zinc-blende ZnO by r²SCAN → volume 11.9 Å³/atom; vs experiment: ZnO (P63mc): volume = 11.90 Å³/atom (293 K, diffraction)
ordered WS<sub>1.5</sub>Se<sub>0.5</sub>, 2D sheet, +1.5% uniaxial strain along a shortest lattice vector by PBE0@PBE → calculated smallest direct gap 3.025 eV
HfSn<sub>2</sub>Se<sub>6</sub>, 2D sheet by GGA-PBEsol → mean in-plane Young's modulus of the sheet 50.27 N/m
ordered Sn<sub>0.75</sub>Si<sub>0.25</sub>C (#215), +0.8% biaxial strain in the (001) plane by HSE06@PBE → calculated smallest direct gap 2.373 eV
NiCuAl<sub>2</sub> (#123), +1% biaxial strain in the (001) plane by GGA-PBE → strain normal to the (001) plane -1.322 %
Pt<sub>2</sub>GaSb (#31), +2.4% biaxial strain in the (001) plane by GGA-PBEsol → longest distance from Sb to its first shell of neighbours 2.871 Å, strain normal to the (001) plane -3.019 %
ordered PbSn<sub>0.5</sub>Ge<sub>0.5</sub> (#115), -3% uniaxial strain along [110] by PET-OMAD-S (machine-learned potential) → volume 34.6 Å³/atom
HfVS<sub>4</sub> (#7) by GGA-PBEsol → energy of formation -1.07 eV/atom
TaVCN (P31m), -0.75% uniaxial strain along [11-20] by RPBE → density of states within about 0.4 eV of the Fermi level 0.619 states/eV per atom
MgCd<sub>2</sub>S<sub>2</sub>Se (#156) by MACE-MPA-0 (machine-learned potential) → volume 26.6 Å³/atom
LaSbAl2O6 (R32) by GGA-PBE (remark: doubtful: it includes the strain energy of another functional's geometry) → energy of formation -2.64 eV/atom
zinc-blende gallium bismide by GGA-PBE → density 6.891 g/cm³, mean distance to the nearest neighbour 2.794 Å, lattice constant a 6.452 Å, mean distance from the Bi site to its 4 nearest neighbours 2.794 Å
ordered Sn<sub>0.5</sub>Ge<sub>0.5</sub>O<sub>2</sub> (#65) by HSE03 → calculated band gap 2.09 eV
YSc2N3 (P-3m1), +1.6% uniaxial strain along [1-100] by PET-OMAD-S+D3(BJ) (machine-learned potential) → lowest optical phonon at the zone centre (negative if imaginary) 154.6 cm⁻¹
rock-salt RbI (Fm-3m) by PBE+D4 → calculated smallest direct gap 3.852 eV; vs experiment: band gap = 6.1 eV (rocksalt)
rutile-type calcium dichloride, at 3 GPa by WC → mean electron mass 0.85 m_e